First-principles data

DD-r2SCANH run on rhombohedral zinc chromium oxide Zn3CrO6 in R3, No. 146 finished: strong-absorption edge at α = 10 × 10⁴ cm⁻¹ = 1.765 eV, spectral reflectance at 589 nm = 30.79 %, refractive index at 589 nm = 3.159, imaginary refractive index (589 nm) = 0.980, refractive index at 193 nm = 1.375, imaginary refractive index (193 nm) = 1.509
M08-HX run on wurtzstannite Cu2ZnSnS4, pressurized to 4 GPa finished: calculated min. direct gap = 4.403 eV, median optical transition energy = 9.826 eV
optB88-vdW run on Au7AgCuSn3 in Imm2 finished: calculated bandgap = 0.00 eV
PET-MAD-S 1.6 (machine-learned potential) run on monoclinic indium gold antimonide In3Au2Sb5 in C2/m, No. 12 finished: Hill-averaged shear modulus GH = 20.96 GPa, E_VRH = 55.71 GPa, ν (Hill average) = 0.329, polycrystalline longitudinal sound velocity = 3.104 km/s, polycrystalline transverse sound velocity = 1.567 km/s, θD^el = 176.1 K
r²SCAN run on trigonal CV2 in P-3m1, No. 164, -2.4% [0001] uniaxial strain finished: unit-cell edge length a = 2.890 Å, c-axis length = 4.394 Å, crystal density = 5.952 g/cm3, mean nearest-neighbour (NN) spacing = 2.012 Å, distance from carbon to the closest atom in its first coordination shell = 2.012 Å, longest C bond length in the first coordination shell = 2.012 Å [experiment: unstrained CV2 (Mo2C type, P-3m1): a = 2.9, c = 4.587 Å, density = 5.75 g/cm³ (x-ray)]
r²SCAN run on C10H20MgO12 in P-1 (remark: doubtful) finished: harmonic average of the effective mass of holes over crystal directions = 4.394 m_0
HSEsol run on CoFe8Pd3 in P2/m finished: calculated bandgap = 0.00 eV
GGA-PBEsol run on rhombohedral Mg2Zn3S2Te3 in R3m, No. 160, -1% [1-100] uniaxial strain finished: harmonic average of the effective mass of holes over crystal directions = 0.279 m_0, energy relative to the unstrained structure = 0.478 meV atom⁻¹, uniaxial stress (tension positive) = -0.574 GPa
optB86b-vdW run on trigonal intermetallic Ru7IrNi2 in P3m1, No. 156 finished: electronic density of states near the Fermi level (within about 0.2 eV) = 0.966 states/eV per atom
r²SCAN run on Ni3Pd in Imm2 finished: net spin moment = 0.65 Bohr magnetons per atom [experiment: Ni0.75Pd0.25 (alloy, Fm-3m): saturation moment per atom = 0.59 μB]
GGA-PBEsol run on tetragonal iron germanide Fe7Ge in I4/mmm, No. 139 finished: net spin moment = 1.82 Bohr magnetons per atom
MACE-MPA-0 (machine-learned potential) run on CrRu3 in Pm-3m finished: atomic volume = 13.6 Å³/atom
r²SCAN run on cubic intermetallic Cr3Au in Pm-3n, No. 223 finished: crystal density = 11.40 g/cm3, mean nearest-neighbour (NN) spacing = 2.411 Å, unit-cell edge length a = 4.684 Å, average distance from the Cr site to its 14 nearest neighbors = 2.722 Å
SevenNet-0 (machine-learned potential) run on rhombohedral gold aluminum selenide AuAlSe2 in R3m, No. 160 finished: ΔEf = -0.43 eV per atom
vdW-DF-C09 run on orthorhombic intermetallic BaIr2Ga5 in Immm, No. 71 (remark: doubtful: it includes the strain energy of another functional's geometry) finished: ΔEf = -0.46 eV per atom
TASK run on rocksalt UAs finished: net spin moment = 1.39 Bohr magnetons per atom
GGA-PBEsol run on tetragonal iron gallium germanide Fe6GaGe in P4/mmm, No. 123, (001)-plane biaxial strain: +1.5% finished: unit-cell edge length a = 3.647 Å, c-axis length = 7.038 Å, crystal density = 8.470 g/cm3, mean nearest-neighbour (NN) spacing = 2.532 Å, distance from iron to the closest atom in its first coordination shell = 2.530 Å, longest Fe bond length in the first coordination shell = 2.579 Å
r²SCAN run on Al3Se3S in R-3m finished: elastic modulus C33 = 128.4 GPa, elastic modulus C44 = 17.26 GPa, ν (Hill average) = 0.357, polycrystalline longitudinal sound velocity = 5.111 km/s, polycrystalline transverse sound velocity = 2.411 km/s, θD^el = 294.6 K
SOGGA11 run on Pb2SnSiP4 in I-4 (remark: doubtful: it relaxed to a cell whose proportions differ from the given one's by over 8%) finished: calculated bandgap = 0.30 eV
MVS run on hexagonal zirconium titanium sulfide ZrTi7S8 in P-6m2, No. 187 (remark: doubtful: the average over energy may be far from the value at the Fermi level itself, and can even change the other way) finished: electronic density of states near the Fermi level (within about 0.4 eV) = 0.248 states/eV per atom
PET-MAD-S 1.6 (machine-learned potential) run on Zr3NbTi2Ge4 in Amm2 finished: atomic volume = 17.9 Å³/atom
GGA-PBEsol run on PbZn3SSe3 in Pmm2, +1.5% uniaxial strain along [010] finished: energy relative to the unstrained structure = 0.319 meV atom⁻¹, uniaxial stress (tension positive) = 0.300 GPa
r²SCAN run on trigonal barium cobalt vanadium oxide Ba3CoV2O9 in P-3m1, No. 164, keeping the Ba3CoNb2O9 lattice finished: largest local magnetic moment (spin contribution) = 2.694 μ_B
r²SCAN run on tetragonal Ga4PAsSb2 in I-42m, No. 121 finished: crystal density = 5.223 g/cm3, mean nearest-neighbour (NN) spacing = 2.495 Å, unit-cell edge length a = 5.850 Å, c-axis length = 23.35 Å, average distance from the Ga site to its 4 nearest neighbors = 2.534 Å